Simulation summary

CoZn in Pnma
functional: DFT (PBEsol)
elastic shear modulus: 53 GPa
Young's modulus (Y): 144 GPa

Fe4H2K2Mn7O22 in P1, no. 1
functional: r2SCAN+U
net magnetic moment μ: 0.3 μB per atom

NaHgP in P63/mmc
functional: r2SCAN meta-GGA
volume: 23 A^3/atom

CuMgO6V2 in Pca2_1, no. 29
functional: r2SCAN+U
calculated density: 4.18 g/cm³
energy relative to competing phases: 42 meV atom⁻¹

Ca3LiO6Os in R-3c, no. 167, double counting: following, kelvin: 600
functional: r2SCAN+DMFT at 600 K, paramagnetic
maximum persistent local magnetic moment along one axis in the paramagnetic state (DMFT): 2.32 μ_B

Na3Os2Sb5 in P-1, no. 2
functional: r2SCAN meta-GGA
calculated density: 7.01 g/cm³
energy relative to competing phases: 94 meV atom⁻¹
E_coh per atom: 3.42 eV per atom
total DOS at the Fermi energy: 0.22 per eV per atom

AgTe2 in Pa-3, no. 205
functional: r2SCAN+rVV10
net magnetic moment μ: 0.0 μB per atom

Co2GeHf (110) in Fm-3m, no. 225
functional: r2SCAN meta-GGA
work function φ: 4.1 eV

YScAl2O6 in C2/c
functional: r2SCAN meta-GGA
E_form: -3.6 eV per atom

C6ClLa2N6O6Rb (0001) in P6_3/m, no. 176
functional: r2SCAN+rVV10
E_surf: 0.3 J/m²

N3Nb2V in P-6m2, no. 187
functional: r2SCAN meta-GGA
volume: 10 A^3/atom

perovskite YGaO3 in Pnma, no spin
functional: r2SCAN meta-GGA
volume: 11 A^3/atom

CoPd2SiSr2 in C2/m, no. 12
functional: r2SCAN meta-GGA
lowest Γ-point optical vibrational wavenumber: 33 cm-1
ω_max(Γ) without LO-TO splitting: 259 cm-1

BMo3 (131) in Cmcm, no. 63
functional: r2SCAN meta-GGA
work function φ: 4.2 eV

V2Se in P4/nmm, (001) surface
functional: r2SCAN+rVV10
work function φ: 4.2 eV

B8Hf5Mg3 in P-6m2, no. 187
functional: r2SCAN meta-GGA
net magnetic moment μ: 0.0 μB per atom

Bi4O7 in P-1, no. 2
functional: r2SCAN meta-GGA
K_0: 80 GPa
experiment: bulk modulus = 101 GPa (synchrotron powder XRD in a diamond anvil cell)

As2CrMn2O2Sr2 in I4/mmm, no. 139
functional: r2SCAN meta-GGA
calculated density: 5.43 g/cm³
energy relative to competing phases: -32 meV atom⁻¹
E_coh per atom: 4.46 eV per atom

Fe4NbSn2Ti in P4/mmm, no. 123, double counting: fixed, bands: r2scan, kelvin: 600
functional: r2SCAN+DMFT at 600 K with a fixed double counting, paramagnetic
gap in the paramagnetic DMFT spectral function: 0.0 eV
maximum persistent local magnetic moment along one axis in the paramagnetic state (DMFT): 0.61 μ_B
maximum DMFT instantaneous local moment √⟨m_z²⟩: 1.78 μ_B

CK4O3SSe in P3m1, no. 156
functional: r2SCAN meta-GGA
calculated density: 2.32 g/cm³
energy relative to competing phases: 25 meV atom⁻¹
E_coh per atom: 4.07 eV per atom

FLa in C2, no. 5
functional: r2SCAN meta-GGA
E_form: -3.0 eV per atom

Co2Ga4Li3Pt7 in P4/nmm, no. 129, double counting: fixed, bands: r2scan, kelvin: 600
functional: r2SCAN+DMFT at 600 K with a fixed double counting
DMFT magnetic-ion character of the band-edge states (lesser of the two edge values, 0 if there is no gap or a broad band defines it): 0.00 %

Zr3TaN4 in R-3m
functional: r2SCAN meta-GGA
K_0: 283 GPa

NiTe2O5 in Pnma
functional: r2SCAN+U
E_form: -1.2 eV per atom